Q: What does WC give for rhombohedral In2O3?
A: The volume per atom is 13.0 A^3/atom.
Experimentally, In2O3 (R-3c) has a volume of 12.61 Å³/atom (diffraction).

Q: What does PW91 give for Mn6AuGaC2 [P4/mmm]?
A: The density of states at the Fermi energy is 0.611 states/eV per atom, the spin polarization P close to the Fermi level is -41.91 % and the maximum local spin moment is 3.062 Bohr magnetons.

Task: estimate the r2SCAN+rVV10 result for AlB2N2P [Cm].
Answer: calculated lowest direct bandgap 1.938 eV

Task: estimate the GGA-PBE result for Ti2Sn3O10 [Cmmm].
Answer: calculated lowest direct bandgap 1.651 eV

Task: estimate the r²SCAN result for Na2Li2TeSe3 [P3m1] (P = 0.5 GPa).
Answer: volume per atom 23.5 A^3/atom

Q: What does rev-vdW-DF2 give for ordered GeS0.25Se0.75 [Pm]?
A: The electron band mass is 0.24 m_e.

Task: estimate the PET-MAD-S 1.6 (machine-learned potential) result for NbZr3Si2Ge2 [Pm].
Answer: lowest ω_opt(Γ) (< 0 if imaginary) 114.1 cm-1

Task: estimate the LDA result for TiNi [P-6m2] (P = 7.5 GPa).
Answer: calculated bandgap 0.00 eV
Measurements on TiNi (phase not stated) at ambient pressure find a band gap of 0 eV (metallic, no gap).